Crystal  Symmetry  Case  Method  Remark  Result  lab value
CoRuTa  P6₃/mmc  P = 3 GPa  r2SCAN  -  a-axis lattice constant 4.209 Å; unit cell dimension c 5.264 Å; density 14.02 g/cc; mean nearest-neighbour distance 2.497 Å; min. Ru–1NN distance 2.632 Å; longest Ru–neighbour distance in the first coordination sphere 2.763 Å  -
BaAlIn2Ge  Imm2  -  HSE06  -  ΔHf -0.32 eV per atom  -
Zn₃Au₂  R3̄m  -  PET-MAD-S 1.6 (machine-learned potential)  -  ΔHf -0.17 eV per atom  -
Ta2RhCu  P4/mmm  -  LDA  -  density of states within about 0.2 eV of the Fermi energy 0.936 states/eV per atom; mean Fermi velocity ⟨vF⟩ 4.071 10⁵ m/s  -
TiAu4  I4/m  +0.8% biaxial strain in the (110) plane  EAM (force field)  -  wavenumber of the lowest-lying optical phonon at the Brillouin zone centre (negative if imaginary) 70.43 cm^-1  -
ScK₂SbTe₂S₂  P2/m  -  r2SCAN  -  maximum phonon frequency at Γ (simulation cell) 253.5 cm^-1  -
LaY3Se4  Pm-3m  -  PET-OMAD-S (machine-learned potential)  -  average volume per atom 24.1 Å3/atom  -
Al₃TaNi₂  Cmmm  -  OFR2  -  density of states within about 0.2 eV of the Fermi energy 0.531 states/eV per atom  -
Cu2InAlSe4  I-4  -  HSE06  -  a-axis lattice constant 5.733 Å; unit cell dimension c 11.38 Å; density 5.193 g/cc; mean nearest-neighbour distance 2.444 Å; average distance from Cu to its 4 nearest neighbors 2.453 Å  -
NaAgTiF6  P312  -  SevenNet-l3i5+D3(BJ) (machine-learned potential)  -  wavenumber of the lowest-lying optical phonon at the Brillouin zone centre (negative if imaginary) -34.61 cm^-1  -
PdTa  P4/mmm  -  PBEsol  -  Debye temperature from elastic constants 319.0 K  -
AlGa₂Ti  I4/mmm  -  r2SCAN  -  product of resistivity and electron mean free path in the ab plane 14.80 10⁻¹⁶ Ω m²; ρλ figure of merit for c-axis transport 14.24 10⁻¹⁶ Ω m²  -
tetragonal germanium monophosphide  I4mm  -  OFR2  -  calculated bandgap 0.00 eV  GeP (C2/m): band gap = 0.9 eV
Ni₂Pd₃Mg  P3̄m1  -  r2SCAN  without LO-TO splitting  highest phonon wavenumber at q = 0 (without LO–TO splitting) 302 cm^-1  -
β-plumbic oxide  -  under uniaxial strain of +1.5% in the [100] direction  B3LYP  -  average volume per atom 14.5 Å3/atom  unstrained PbO2 (P42/mnm): volume = 13.88 Å³/atom (diffraction)
AlPd₂Nb  P4/mmm  P = 4 GPa  r2SCAN  -  relative volume variation -1.998 %  -
Al₂NiAu₂Zr₃Mg  Amm2  -  AM05  -  density of states within about 0.2 eV of the Fermi energy 0.651 states/eV per atom  -
Fe₂NaIO₆  R3  -  HSE06  -  calculated minimum direct energy gap 3.362 eV; largest local spin magnetic moment μ_spin 4.068 μ_B  -
W2Mo2Ir3Pt  Cmm2  -  r2SCAN  -  intrinsic resistivity at 300 K 12.2 micro-ohm cm  -
Hf2Ti2O  P4/mmm  -  rev-vdW-DF2  -  density of states within about 0.2 eV of the Fermi energy 0.833 states/eV per atom  -
LiC₂HO₂  P1̄  under uniaxial strain of -1.5% in the [100] direction  PET-MAD-S 1.6 (machine-learned potential)  -  strain energy per atom 0.418 meV atom⁻¹; uniaxial stress (+ tensile, − compressive) -0.808 GPa  -
Al₂ScYN₄  P2/m  (001) biaxial strain, ε∥ = +3.6%, ε⊥ = 0  mBEEF  -  strain energy per atom 42.60 meV atom⁻¹; avg. in-plane stress (+ = tension) 17.25 GPa  -
NbYSe₄  C2/c  (010) biaxial strain, ε = +1%  r2SCAN  -  a-axis lattice constant 8.242 Å; b 14.04 Å; unit cell dimension c 6.506 Å; density 5.464 g/cc; mean nearest-neighbour distance 2.589 Å; min. Nb–1NN distance 2.447 Å  -
LiAlS2  R-3m  on the lattice of LiRhS2  SCAN  -  calculated bandgap 2.85 eV  -
stannic selenide  R3̄m  P = 3 GPa  TPSSh  -  calculated bandgap 0.49 eV  SnSe2 (1T layered hexagonal (trigonal), P-3m1) at ambient pressure: band gap = 1.0 eV (optical absorption)
Zn₃Cd₄S₆Se  R3m  -  PBEsol  -  bulk modulus 64 GPa  -
HgMg₃Te₄  P4̄3m  P = 6 GPa  r2SCAN  without LO-TO splitting  highest phonon wavenumber at q = 0 (without LO–TO splitting) 312 cm^-1  -
Sn2PtS3Se3  P3m1  -  HSE06+D3(BJ)  -  calculated bandgap 0.75 eV  -
Sn₂PbS₃  P3̄m1  -  r2SCAN  doubtful: the gap is so narrow that the bands may be crossed or inverted  calculated minimum direct energy gap 0.021 eV  -
ScRbO₂  P4/nmm  P = 3 GPa  r2SCAN+D3(BJ)  -  average volume per atom 16.6 Å3/atom  ScRbO2 (P63/mmc) at ambient pressure: volume = 14.63 Å³/atom (diffraction)
Al₂Cd₃ZnBa₂Si₂  C2  -  r2SCAN  -  average distance from Ba to its 16 nearest neighbors 3.566 Å  -
CrMoWC₃  P6̄  -  r2SCAN  without LO-TO splitting  highest phonon wavenumber at q = 0 (without LO–TO splitting) 686 cm^-1  -